Simulation summary

HfPt3S8 (P-3m1) was studied in rVV10, where its volume equals 20.1 Å³/atom. ordered Si<sub>0.5</sub>Ge<sub>0.5</sub> (P-6m2, No. 187) (biaxially strained by +0.5% in the (0001) plane) was studied in Tersoff (force field), where its volume equals 21.4 Å³/atom. ordered Mg<sub>0.125</sub>Cd<sub>0.875</sub>S<sub>0.125</sub>Se<sub>0.875</sub> (P3m1, No. 156) (biaxially strained by -1% in the (0001) plane) was studied in PET-OMAD-S+D3(BJ) (machine-learned potential), where its volume equals 26.3 Å³/atom. Within DFT-LDA, YAl (Cmcm) is found to have a volume of 23.1 Å³/atom. TaLaCa<sub>2</sub>O<sub>6</sub> (R-3, No. 148) (under 5 GPa) was studied in MACE-MPA-0 (machine-learned potential), where its volume equals 14.3 Å³/atom. BiAlZn<sub>2</sub>O<sub>6</sub> (R3, No. 146) (biaxially strained by -2% in the (11-20) plane) was studied in PET-OMat-S (machine-learned potential), where its volume equals 11.1 Å³/atom. Within HSE, ordered Al<sub>0.8</sub>In<sub>0.2</sub>P<sub>0.8</sub>Sb<sub>0.2</sub> (I-4, No. 82) is found to have a volume of 23.0 Å³/atom. InAgSeTe (R3m, No. 160) was studied in vdW-DF-C09, where its volume equals 30.9 Å³/atom. Within HISS+SOC, Hf<sub>2</sub>SrPb<sub>2</sub>O<sub>7</sub> (I4/mmm, No. 139) is found to have a volume of 14.7 Å³/atom. Within GGA-PBEsol, ordered AgGaS<sub>0.5</sub>Te<sub>1.5</sub> (C2, No. 5) (under 1.5 GPa) is found to have a volume of 26.6 Å³/atom. ordered In<sub>0.25</sub>Ga<sub>0.25</sub>Al<sub>0.5</sub>N (Amm2, No. 38) (biaxially strained by -1% in the (001) plane) was studied in MACE-MPA-0 (machine-learned potential), where its volume equals 12.0 Å³/atom. Within GGA-PBEsol, SrZn2GeSi (Fmm2) is found to have a volume of 19.1 Å³/atom. ZnGeO<sub>3</sub> (Amm2, No. 38) was studied in PET-OMAD-S (machine-learned potential), where its volume equals 14.3 Å³/atom. B2 MgAu (Pm-3m, No. 221) was studied in MACE-MPA-0 (machine-learned potential), where its volume equals 18.0 Å³/atom. Experiment gives MgAu (Pm-3m) a volume of 17.31 Å³/atom (diffraction). W<sub>3</sub>Ta<sub>5</sub> (Cmmm, No. 65) was studied in r²SCAN, where its volume equals 17.1 Å³/atom. Within r²SCAN, AgBa<sub>2</sub>P (R-3m, No. 166) is found to have a volume of 38.6 Å³/atom.